Simulation summary

Zn5AuAgMg5 (Pm, monoclinic) ((010) in-plane biaxial strain of -1%) was studied in DFT-PBEsol, where its lattice constant a equals 5.106 angstrom, its unit-cell parameter b equals 3.041 angstrom, its c lattice constant equals 13.55 angstrom, its density equals 5.943 g/cm3, its ⟨d_NN⟩ equals 2.751 angstrom and its distance from zinc to the closest atom in its first coordination shell equals 2.664 angstrom.
Within DFT-PBE, SrMgF4 (Cmc21) is found to have a lattice constant a of 3.973 angstrom, a unit-cell parameter b of 14.74 angstrom, a c lattice constant of 5.697 angstrom, a density of 3.741 g/cm3, a ⟨d_NN⟩ of 2.072 angstrom and a distance from strontium to the closest atom in its first coordination shell of 2.484 angstrom. Experimentally, SrMgF4 (Cmcm) has a density of 3.9 g/cm³ (X-ray density, X-ray powder diffraction).
Within DFT-PBE, PtNa2O2 (Immm, orthorhombic) ((001) in-plane biaxial strain of +2.4%) is found to have a lattice constant a of 3.251 angstrom, a unit-cell parameter b of 4.754 angstrom, a c lattice constant of 9.435 angstrom, a density of 6.220 g/cm3, a ⟨d_NN⟩ of 2.206 angstrom and a distance from oxygen to the closest atom in its first coordination shell of 2.082 angstrom. Experimentally, PtNa2O2 (Immm) has a = 3.119, b = 4.585, c = 9.588 Å (diffraction, on the paper's own axes).
Within DFT-PBE, Sn4Cr3Y4Li (P6_3mc, hexagonal) is found to have a lattice constant a of 9.482 angstrom and a c lattice constant of 7.195 angstrom.
Within DFT (LDA), Ti6C5N (C2/m, monoclinic) is found to have a lattice constant a of 5.199 angstrom, a unit-cell parameter b of 9.008 angstrom, a c lattice constant of 5.199 angstrom, a density of 5.227 g/cm3, a ⟨d_NN⟩ of 2.119 angstrom and a cell angle beta (conventional cell) of 109.5 °.
CoNiGeSi (Pmm2) (-1.5% uniaxial strain along [100]) was studied in DFT-PBEsol, where its lattice constant a equals 2.886 angstrom, its unit-cell parameter b equals 3.402 angstrom, its c lattice constant equals 14.39 angstrom, its density equals 7.695 g/cm3, its ⟨d_NN⟩ equals 2.344 angstrom and its distance from germanium to the closest atom in its first coordination shell equals 2.377 angstrom.
Ti2Zr3HfN6 (P-3m1, trigonal) (+2% [11-20] uniaxial strain) was studied in DFT-PBEsol, where its lattice constant a equals 3.146 angstrom, its c lattice constant equals 15.24 angstrom, its density equals 7.940 g/cm3, its ⟨d_NN⟩ equals 2.188 angstrom, its distance from nitrogen to the closest atom in its first coordination shell equals 2.141 angstrom and its maximum distance from N to its first-shell neighbors equals 2.292 angstrom.
Within DFT-PBEsol, AlCuAg (P3m1, trigonal) (+1.2% [0001] uniaxial strain) is found to have a lattice constant a of 2.800 angstrom, a c lattice constant of 6.485 angstrom, a density of 7.481 g/cm3, a ⟨d_NN⟩ of 2.619 angstrom, a distance from aluminum to the closest atom in its first coordination shell of 2.558 angstrom and a maximum distance from Al to its first-shell neighbors of 2.803 angstrom.
Within DFT-PBEsol, brannerite cadmium metavanadate is found to have a lattice constant a of 9.377 angstrom, a unit-cell parameter b of 3.540 angstrom, a c lattice constant of 6.951 angstrom, a density of 4.861 g/cm3, a ⟨d_NN⟩ of 1.781 angstrom and a cell angle beta (conventional cell) of 113.2 °. Experimentally, it has a = 9.359, b = 3.568, c = 6.98 Å (crystal structure determination, on the paper's own axes) and a density of 4280 kg/m³.
Within DFT-PBEsol, Zr2MgO5 (Cmcm, orthorhombic) is found to have a lattice constant a of 3.965 angstrom, a unit-cell parameter b of 10.36 angstrom, a c lattice constant of 10.43 angstrom, a density of 4.450 g/cm3, a ⟨d_NN⟩ of 2.024 angstrom and a distance from magnesium to the closest atom in its first coordination shell of 2.010 angstrom.
Within DFT-PBE, ordered Ga0.5Al0.5N (P3m1, trigonal) ((11-20) in-plane biaxial strain of -1.6%) is found to have a lattice constant a of 3.144 angstrom, a c lattice constant of 10.11 angstrom, a density of 4.724 g/cm3, a ⟨d_NN⟩ of 1.908 angstrom, a distance from gallium to the closest atom in its first coordination shell of 1.931 angstrom and a maximum distance from Ga to its first-shell neighbors of 1.966 angstrom.
AlGa2In3As6 (P-4m2, tetragonal) was studied in DFT-PBEsol, where its lattice constant a equals 4.153 angstrom, its c lattice constant equals 17.65 angstrom, its density equals 5.238 g/cm3, its ⟨d_NN⟩ equals 2.512 angstrom, its distance from arsenic to the closest atom in its first coordination shell equals 2.476 angstrom and its maximum distance from As to its first-shell neighbors equals 2.617 angstrom.
Within PBE+D3(BJ), ReMo3S8 (P-6m2, hexagonal) ((0001) in-plane biaxial strain of -1.5%) is found to have a lattice constant a of 3.100 angstrom, a c lattice constant of 24.22 angstrom, a density of 6.018 g/cm3, a ⟨d_NN⟩ of 2.392 angstrom, a distance from molybdenum to the closest atom in its first coordination shell of 2.389 angstrom and a maximum distance from Mo to its first-shell neighbors of 2.391 angstrom.
Within DFT-PBEsol, ordered Ta0.5Nb0.5W (P2/m, monoclinic) is found to have a lattice constant a of 2.777 angstrom, a unit-cell parameter b of 4.528 angstrom, a c lattice constant of 5.317 angstrom, a density of 16.17 g/cm3 and a ⟨d_NN⟩ of 2.771 angstrom.
Ga2Pd2Ce (P4/nmm, tetragonal) ((110) in-plane biaxial strain of -1.5%) was studied in DFT-PBEsol, where its lattice constant a equals 4.224 angstrom, its c lattice constant equals 10.30 angstrom, its density equals 8.909 g/cm3, its ⟨d_NN⟩ equals 2.609 angstrom, its distance from palladium to the closest atom in its first coordination shell equals 2.444 angstrom and its maximum distance from Pd to its first-shell neighbors equals 2.517 angstrom. When unstrained Ga2Pd2Ce (P4/nmm) is measured, a = 4.425, c = 9.845 Å (polycrystal, 295 K, powder XRD).
TaBiSe4 (P-6m2, hexagonal) ((0001) in-plane biaxial strain of +1.5%) was studied in PBE+D3(BJ), where its lattice constant a equals 3.609 angstrom, its c lattice constant equals 13.04 angstrom, its density equals 7.965 g/cm3, its ⟨d_NN⟩ equals 2.759 angstrom, its distance from selenium to the closest atom in its first coordination shell equals 2.642 angstrom and its maximum distance from Se to its first-shell neighbors equals 2.877 angstrom.
Within PBE+U, In5Au3Gd2 (P-4m2, tetragonal) is found to have a lattice constant a of 4.585 angstrom and a c lattice constant of 11.84 angstrom.
NbSiC2 (R3m, rhombohedral) was studied in DFT-PBE, where its lattice constant a equals 3.206 angstrom, its c lattice constant equals 16.71 angstrom, its density equals 4.855 g/cm3 and its ⟨d_NN⟩ equals 1.967 angstrom.
Within DFT-PBEsol, KTi2CP (P4mm) is found to have a lattice constant a of 4.030 angstrom, a c lattice constant of 6.613 angstrom, a density of 2.750 g/cm3, a ⟨d_NN⟩ of 2.309 angstrom, a distance from carbon to the closest atom in its first coordination shell of 2.081 angstrom and a maximum distance from C to its first-shell neighbors of 2.081 angstrom.
NiCo (R-3m, rhombohedral) was studied in DFT-PBEsol, where its lattice constant a equals 2.440 angstrom, its c lattice constant equals 12.04 angstrom, its density equals 9.433 g/cm3 and its ⟨d_NN⟩ equals 2.440 angstrom.
Mo4ZrHfN6 (P3m1, trigonal) ((0001) in-plane biaxial strain of +0.8%) was studied in DFT-PBE, where its lattice constant a equals 2.952 angstrom, its c lattice constant equals 17.27 angstrom, its density equals 9.398 g/cm3, its ⟨d_NN⟩ equals 2.213 angstrom, its distance from molybdenum to the closest atom in its first coordination shell equals 2.187 angstrom and its maximum distance from Mo to its first-shell neighbors equals 2.222 angstrom.
V2ScYSi4S4 (I4mm, tetragonal) ((001) in-plane biaxial strain of +2.4%) was studied in DFT-r2SCAN, where its lattice constant a equals 5.046 angstrom, its c lattice constant equals 15.66 angstrom, its density equals 3.966 g/cm3, its ⟨d_NN⟩ equals 2.586 angstrom, its distance from silicon to the closest atom in its first coordination shell equals 2.508 angstrom and its maximum distance from Si to its first-shell neighbors equals 2.635 angstrom.
Within DFT-PBE, tetragonal PTO (P4mm, tetragonal) (-0.75% [110] uniaxial strain) is found to have a lattice constant a of 3.822 angstrom, a c lattice constant of 4.803 angstrom, a density of 7.172 g/cm3, a ⟨d_NN⟩ of 1.989 angstrom, a distance from oxygen to the closest atom in its first coordination shell of 1.744 angstrom and a maximum distance from O to its first-shell neighbors of 1.985 angstrom. Experiment gives unstrained PbTiO3 (P4mm) a density of 7.9 g/cm³ (single crystal). Experiment gives unstrained PbTiO3 (tetragonal perovskite, P4mm) a = 3.896, c = 4.144 Å (298 K).
SnCdO2 (P2_1/m, monoclinic) was studied in PBE+D3(BJ), where its lattice constant a equals 5.094 angstrom, its unit-cell parameter b equals 3.515 angstrom, its c lattice constant equals 7.799 angstrom, its density equals 6.354 g/cm3, its ⟨d_NN⟩ equals 2.137 angstrom and its cell angle beta (conventional cell) equals 100.0 °.
Sn2GeSi3N8 (Pm) (-2% biaxial strain in the (010) plane) was studied in DFT-PBE, where its lattice constant a equals 7.912 angstrom, its unit-cell parameter b equals 3.140 angstrom, its c lattice constant equals 7.916 angstrom, its density equals 4.844 g/cm3, its ⟨d_NN⟩ equals 1.788 angstrom and its distance from nitrogen to the closest atom in its first coordination shell equals 1.708 angstrom.
Within DFT-PBE, HfGe3O8 (P-4m2, tetragonal) (12 GPa) is found to have a lattice constant a of 3.735 angstrom, a c lattice constant of 9.488 angstrom, a density of 6.579 g/cm3, a ⟨d_NN⟩ of 1.886 angstrom and an average of the 6 shortest interatomic distances from the Ge site of 1.892 angstrom.
Ta6Co7 (R-3m) was studied in DFT-PBEsol, where its lattice constant a equals 4.800 angstrom, its c lattice constant equals 25.83 angstrom, its density equals 14.48 g/cm3, its ⟨d_NN⟩ equals 2.496 angstrom, its distance from tantalum to the closest atom in its first coordination shell equals 2.608 angstrom and its maximum distance from Ta to its first-shell neighbors equals 3.097 angstrom.
PdCo3Fe4 (Im-3m, cubic) was studied in DFT (LDA), where its lattice constant a equals 5.645 angstrom, its density equals 9.355 g/cm3, its ⟨d_NN⟩ equals 2.444 angstrom, its distance from iron to the closest atom in its first coordination shell equals 2.444 angstrom and its maximum distance from Fe to its first-shell neighbors equals 2.444 angstrom.
hexagonal lanthanum(III) chloride ((0001) in-plane biaxial strain of +3.6%) was studied in DFT-PBE, where its lattice constant a equals 7.866 angstrom, its c lattice constant equals 4.245 angstrom, its density equals 3.581 g/cm3, its ⟨d_NN⟩ equals 2.927 angstrom, its distance from chlorine to the closest atom in its first coordination shell equals 2.927 angstrom and its maximum distance from Cl to its first-shell neighbors equals 3.547 angstrom. In experiments on unstrained LaCl3 (Y(OH)3 type, P63/m), a = 7.48, c = 4.38 Å. In experiments on unstrained LaCl3 (hexagonal, P63/m), the density is 3.79 g/cm³.
Al3Ni3Zr2Hf (Amm2, orthorhombic) was studied in DFT-PBE, where its lattice constant a equals 3.507 angstrom, its unit-cell parameter b equals 11.88 angstrom, its c lattice constant equals 6.894 angstrom, its density equals 7.146 g/cm3, its ⟨d_NN⟩ equals 2.577 angstrom and its distance from hafnium to the closest atom in its first coordination shell equals 2.702 angstrom.
Within DFT-PBEsol, wurtzite indium(III) nitride (+2.4% [0001] uniaxial strain) is found to have a lattice constant a of 3.510 angstrom, a c lattice constant of 5.844 angstrom, a density of 6.864 g/cm3, a ⟨d_NN⟩ of 2.159 angstrom, a distance from indium to the closest atom in its first coordination shell of 2.159 angstrom and a maximum distance from In to its first-shell neighbors of 2.178 angstrom. Experimentally, unstrained InN (hexagonal, P63mc) has a density of 6.88 g/cm³ (298 K). Experimentally, unstrained InN (wurtzite, P63mc) has a = 3.545, c = 5.703 Å (298 K).
Within PBE+U, Fe2V2O7 (Fdd2) is found to have a lattice constant a of 8.865 angstrom, a unit-cell parameter b of 20.39 angstrom and a c lattice constant of 6.827 angstrom.